{"compound": "CrNi3Zn2", "space_group": "P4/mmm", "method": "PET-OMat-S (machine-learned potential)", "V/N [Å³ per atom]": 12}
{"compound": "CaCrBr5Cl", "space_group": "P1", "method": "r²SCAN+rVV10", "V/N [Å³ per atom]": 28}
{"compound": "Ga4Al2AsSb5", "space_group": "P3m1", "method": "hybrid DFT (HSE06)", "V/N [Å³ per atom]": 28}
{"compound": "Cu2GeS3", "space_group": "P31m", "method": "PET-OMat-S (machine-learned potential)", "V/N [Å³ per atom]": 19}
{"compound": "CdMgO2", "space_group": "P4/mmm", "method": "DFT (PBEsol)", "V/N [Å³ per atom]": 12}
{"compound": "HgZn2SeTe2", "space_group": "P3m1", "method": "PBEsol+U", "V/N [Å³ per atom]": 28}
{"compound": "Ti3Mo5", "space_group": "C2", "method": "DFT (PBEsol)", "V/N [Å³ per atom]": 15}
{"compound": "B2NAs", "space_group": "P-4m2", "system": "at 5 GPa", "method": "PET-MAD-S 1.6 (machine-learned potential)", "V/N [Å³ per atom]": 9}
{"compound": "Ga2NSb", "space_group": "Pmc2_1", "system": "at a pressure of 4 GPa", "method": "HSEsol+SOC", "V/N [Å³ per atom]": 17}
{"compound": "NiSnF6", "space_group": "R-3", "system": "-1% uniaxial strain along [0001]", "method": "MACE-MPA-0 (machine-learned potential)", "V/N [Å³ per atom]": 14, "measured": "unstrained NiSnF6 (R-3): volume = 13.18 Å³/atom (diffraction)"}
{"compound": "Pb5S4Te", "space_group": "I-4m2", "method": "HISS", "V/N [Å³ per atom]": 38}
{"compound": "ScAlPAs", "space_group": "Cm", "method": "hybrid DFT (HSE06)", "V/N [Å³ per atom]": 24}
{"compound": "PdO2F2", "space_group": "P-1", "method": "r²SCAN+rVV10", "V/N [Å³ per atom]": 12}
{"compound": "Sn2Ge4SiC", "space_group": "Fmm2", "system": "+2.4% [001] uniaxial strain", "method": "AM05", "V/N [Å³ per atom]": 22}
{"compound": "GePTe3", "space_group": "R-3", "method": "DFT-LDA", "V/N [Å³ per atom]": 27}
{"compound": "Mg2LaCu2", "space_group": "I4/mmm", "method": "DFT (PBEsol)", "V/N [Å³ per atom]": 20}
{"compound": "AuCuIn2O4", "space_group": "P-6m2", "system": "at a pressure of 4 GPa", "method": "DFT (PBEsol)", "V/N [Å³ per atom]": 14}
{"compound": "Sn2PbSi", "space_group": "P3m1", "method": "DFT (PBEsol)", "V/N [Å³ per atom]": 32}
{"compound": "Li2CaI4", "space_group": "Cmmm", "method": "DFT (r2SCAN)", "V/N [Å³ per atom]": 34}
{"compound": "zinc-blende InN", "method": "DFT (r2SCAN)", "V/N [Å³ per atom]": 16, "measured": "InN (P63mc): volume = 15.39 Å³/atom (diffraction)"}
{"compound": "Ga5PAsSb3", "space_group": "R3m", "method": "DFT (PBEsol)", "V/N [Å³ per atom]": 26}
{"compound": "orthorhombic InS", "space_group": "Pnnm", "method": "DFT (PBEsol)", "V/N [Å³ per atom]": 23, "measured": "volume = 23.29 Å³/atom (diffraction)"}
{"compound": "CsScS2", "space_group": "P6_3/mmc", "system": "at a pressure of 1.5 GPa", "method": "r²SCAN+D3(BJ)-ATM", "V/N [Å³ per atom]": 25}
{"compound": "BeAg2Br4", "space_group": "I-42m", "method": "DFT (PBEsol)", "V/N [Å³ per atom]": 28}